With PBE, we obtain for TaNbTe8 in P422 a bulk modulus B_0 of 33 GPa.

With PBEsol, we obtain for L11 NiCu ((0001) in-plane biaxial strain of +2%) (remark: doubtful) a N(E) within ~0.2 eV of E_F of 0.890 states/eV per atom and a degree of spin polarisation around E_F of -17.00 %.

Calculations on KInF4 in I-4m2 with r²SCAN yield a V/N of 16.6 Å³/atom.

With PBE, we obtain for trigonal CCr2 in P-3m1 a V/N of 9.8 Å³/atom.

Calculations on orthorhombic MnCoSi in Pnma with LDA yield a density ρ of 7.240 g/cm3, a ⟨d_NN⟩ of 2.269 Å, a unit cell dimension a of 5.495 Å, a b lattice parameter of 3.550 Å, a lattice constant c of 6.676 Å and a ⟨d_NN⟩ (Mn site, 16-fold coordination) of 2.698 Å. In the lab, it shows a = 5.819, b = 3.691, c = 6.853 Å (diffraction, on the paper's own axes).

Calculations on rhombohedral Cd2SSe in R3m with PBEsol yield a minimum optical phonon frequency ω_min at the Γ point (imaginary modes negative) of 37.90 1/cm.

Calculations on tetragonal Sr2ZrTaO6 in P4/mmm with MACE-MPA-0 (machine-learned potential) yield a minimum optical phonon frequency ω_min at the Γ point (imaginary modes negative) of -118.0 1/cm.

With BLYP, we obtain for orthorhombic Hf4Sn2SiGeO16 in Pmmm (+1% strain applied along the [010] axis) a conduction-band effective mass of 0.36 mₑ.